We ran HSE06 on BaMgRh2N2 (space group P4/mmm, #123) and found that its elastic constant C33 is 630.3 GPa, its elastic constant C44 is 8.40 GPa and its Poisson's ratio (Hill average) is 0.335.

We ran PBEsol on CaCo2SiGe (space group I4mm) and found that its elastic constant C33 is 173.9 GPa, its elastic constant C44 is 82.18 GPa, its Drude plasma energy (mean over directions) is 3.883 eV, its Drude plasma energy (in the basal plane) is 3.469 eV, its Drude plasma energy (along c) is 4.601 eV and its resistivity times mean free path, ρλ (mean over directions) is 16.03 10⁻¹⁶ Ω m².

We ran PBEsol on Ir5Rh3 (space group P4/mmm, #123) and found that its elastic constant C33 is 572.2 GPa, its elastic constant C44 is 254.1 GPa, its Poisson's ratio (Hill average) is 0.244, its longitudinal speed of sound in a polycrystal is 5.806 km/s, its transverse speed of sound in a polycrystal is 3.379 km/s and its elastic Debye temperature is 464.8 K.

We ran PBEsol on TaNb3C2As2 (space group P3m1, #156) and found that its elastic constant C33 is 364.7 GPa, its elastic constant C44 is 185.2 GPa, its Poisson's ratio (Hill average) is 0.255, its longitudinal speed of sound in a polycrystal is 6.545 km/s, its transverse speed of sound in a polycrystal is 3.754 km/s and its elastic Debye temperature is 515.0 K.

When BaLa2Ga3 (space group P4/mmm, #123) is calculated with PBEsol, the elastic constant C33 is 66.44 GPa, the elastic constant C44 is 33.41 GPa, the Poisson's ratio (Hill average) is 0.270, the longitudinal speed of sound in a polycrystal is 3.514 km/s, the transverse speed of sound in a polycrystal is 1.972 km/s and the elastic Debye temperature is 216.5 K.

When NaLiSe (space group P4/nmm) is calculated with PBEsol, the elastic constant C33 is 55.58 GPa, the elastic constant C44 is 20.44 GPa, the Poisson's ratio (Hill average) is 0.233, the longitudinal speed of sound in a polycrystal is 4.398 km/s, the transverse speed of sound in a polycrystal is 2.594 km/s and the elastic Debye temperature is 316.8 K.

When CaMg2Sb2 (space group P-3m1, #164) (under 6 GPa pressure) is calculated with PBEsol, the elastic constant C33 is 94.78 GPa, the elastic constant C44 is 40.73 GPa, the Poisson's ratio (Hill average) is 0.284, the longitudinal speed of sound in a polycrystal is 4.993 km/s, the transverse speed of sound in a polycrystal is 2.744 km/s and the elastic Debye temperature is 311.8 K. As measured, CaMg2Sb2 (P-3m1) at ambient pressure has a longitudinal speed of sound of 4.33 km/s (polycrystal) and a transverse speed of sound of 2.716 km/s (polycrystal).

We ran PBEsol on Li2SrCaBi2 (space group P-3m1, #164) and found that its elastic constant C33 is 50.81 GPa, its elastic constant C44 is 28.66 GPa, its Poisson's ratio (Hill average) is 0.178, its longitudinal speed of sound in a polycrystal is 3.492 km/s, its transverse speed of sound in a polycrystal is 2.185 km/s and its elastic Debye temperature is 239.6 K.

We ran PBEsol on ordered Ge0.25Si0.75 (space group P-3m1, #164) and found that its elastic constant C33 is 200.7 GPa, its elastic constant C44 is 46.13 GPa, its Poisson's ratio (Hill average) is 0.226, its Vickers hardness (empirical estimate) is 8.866 GPa, its longitudinal speed of sound in a polycrystal is 7.247 km/s and its transverse speed of sound in a polycrystal is 4.311 km/s.

When RbNaPtH2 (space group R3m, #160) is calculated with LDA, the elastic constant C33 is 11.94 GPa, the elastic constant C44 is 3.88 GPa, the Poisson's ratio (Hill average) is 0.363, the longitudinal speed of sound in a polycrystal is 2.076 km/s, the transverse speed of sound in a polycrystal is 0.961 km/s and the elastic Debye temperature is 114.3 K.

When MgScAu2Si2 (space group P-6m2, #187) is calculated with HSE06, the elastic constant C33 is 149.2 GPa, the elastic constant C44 is 51.86 GPa, the Poisson's ratio (Hill average) is 0.275, the longitudinal speed of sound in a polycrystal is 4.774 km/s, the transverse speed of sound in a polycrystal is 2.659 km/s and the elastic Debye temperature is 339.7 K.

We ran HSE06 on La2Al2Te (space group R-3m, #166) and found that its elastic constant C33 is 84.92 GPa, its elastic constant C44 is 49.54 GPa, its Poisson's ratio (Hill average) is 0.218, its longitudinal speed of sound in a polycrystal is 4.711 km/s, its transverse speed of sound in a polycrystal is 2.829 km/s and its elastic Debye temperature is 304.2 K.

When Co4S3OCl4 (space group P3m1, #156) is calculated with rVV10, the elastic constant C33 is 36.32 GPa, the elastic constant C44 is 6.53 GPa and the Poisson's ratio (Hill average) is 0.286.

When Zr2Ti3VC6 (space group P4/mmm) is calculated with PBEsol, the elastic constant C33 is 554.4 GPa, the elastic constant C44 is 160.6 GPa, the Poisson's ratio (Hill average) is 0.218, the longitudinal speed of sound in a polycrystal is 9.191 km/s, the transverse speed of sound in a polycrystal is 5.518 km/s and the elastic Debye temperature is 823.6 K.

We ran PBEsol on Ti5Ru4Al (space group P4/mmm) and found that its elastic constant C33 is 259.3 GPa, its elastic constant C44 is 96.80 GPa, its Poisson's ratio (Hill average) is 0.290, its longitudinal speed of sound in a polycrystal is 6.504 km/s, its transverse speed of sound in a polycrystal is 3.539 km/s and its elastic Debye temperature is 482.7 K.

We ran PBEsol on Rb2NaZrOF5 (space group I4mm, #107) and found that its elastic constant C33 is 64.92 GPa, its elastic constant C44 is 21.97 GPa, its Poisson's ratio (Hill average) is 0.261, its longitudinal speed of sound in a polycrystal is 4.144 km/s, its transverse speed of sound in a polycrystal is 2.358 km/s and its elastic Debye temperature is 306.4 K.

We ran PBEsol on CdHg2Zn2Te5 (space group I-4m2, #119) and found that its elastic constant C33 is 59.43 GPa, its elastic constant C44 is 23.29 GPa, its Poisson's ratio (Hill average) is 0.331, its longitudinal speed of sound in a polycrystal is 3.172 km/s, its transverse speed of sound in a polycrystal is 1.595 km/s and its elastic Debye temperature is 168.3 K.

We ran HSEsol on Ti4Zn (space group I4/mmm, #139) (remark: doubtful: it relaxed to a cell whose proportions differ from the given one's by over 8%) and found that its elastic constant C33 is 154.6 GPa, its elastic constant C44 is 129.8 GPa, its Poisson's ratio (Hill average) is 0.275, its longitudinal speed of sound in a polycrystal is 6.457 km/s, its transverse speed of sound in a polycrystal is 3.598 km/s and its elastic Debye temperature is 471.4 K.

When PbGaAlO4 (space group P4/nbm) is calculated with B3LYP, the elastic constant C33 is 272.5 GPa, the elastic constant C44 is 15.29 GPa, the Poisson's ratio (Hill average) is 0.325, the longitudinal speed of sound in a polycrystal is 4.258 km/s, the transverse speed of sound in a polycrystal is 2.168 km/s and the elastic Debye temperature is 291.1 K.

We ran PBEsol on Mg2PbGeAs4 (space group I-4, #82) and found that its elastic constant C33 is 65.35 GPa, its elastic constant C44 is 29.79 GPa, its Poisson's ratio (Hill average) is 0.319, its longitudinal speed of sound in a polycrystal is 4.012 km/s, its transverse speed of sound in a polycrystal is 2.070 km/s and its elastic Debye temperature is 230.7 K.

We ran PBEsol on CdSb2 (space group I4122, #98) and found that its elastic constant C33 is 64.02 GPa, its elastic constant C44 is 24.02 GPa and its Poisson's ratio (Hill average) is 0.319.

We ran PBEsol on YVB4 (space group P6/mmm, #191) and found that its elastic constant C33 is 423.8 GPa, its elastic constant C44 is 226.7 GPa, its Drude plasma energy (mean over directions) is 4.001 eV, its Drude plasma energy (in the basal plane) is 4.475 eV, its Drude plasma energy (along c) is 2.824 eV and its resistivity times mean free path, ρλ (mean over directions) is 16.77 10⁻¹⁶ Ω m².

We ran PBEsol on Mg2TiZn6 (space group P6/mmm) and found that its elastic constant C33 is 129.1 GPa, its elastic constant C44 is 33.30 GPa, its Poisson's ratio (Hill average) is 0.277, its longitudinal speed of sound in a polycrystal is 4.911 km/s, its transverse speed of sound in a polycrystal is 2.729 km/s and its elastic Debye temperature is 363.0 K.

We ran PBEsol on Ag2Li2SrP2 (space group R-3m, #166) and found that its elastic constant C33 is 125.4 GPa, its elastic constant C44 is 29.08 GPa, its Poisson's ratio (Hill average) is 0.264, its longitudinal speed of sound in a polycrystal is 4.640 km/s, its transverse speed of sound in a polycrystal is 2.628 km/s and its elastic Debye temperature is 332.2 K.